Compound; Symmetry; lab value; Theory; B0 [GPa]
CdPb3S3Se; Pmmm; -; PET-OMAD-S (machine-learned potential); 60
TaCuGe; P4/nmm; -; SevenNet-l3i5 (machine-learned potential); 169
Cd2Hg3SSeTe3; Cm; -; SevenNet-0 (machine-learned potential); 35
WMo5Pt2; P-4m2; -; PBEsol; 295
MoRh2Zn; Pmmm; -; PBEsol; 243
Al7As2Sb5; R3m; -; PET-OMAD-S (machine-learned potential); 54
Sr4SeS3; Cmmm; -; HISS+SOC; 52
FeAsS; P21/c; bulk modulus = 123 GPa (powder, synchrotron X-ray diffraction in a diamond anvil cell to 28.2 GPa); r2SCAN; 154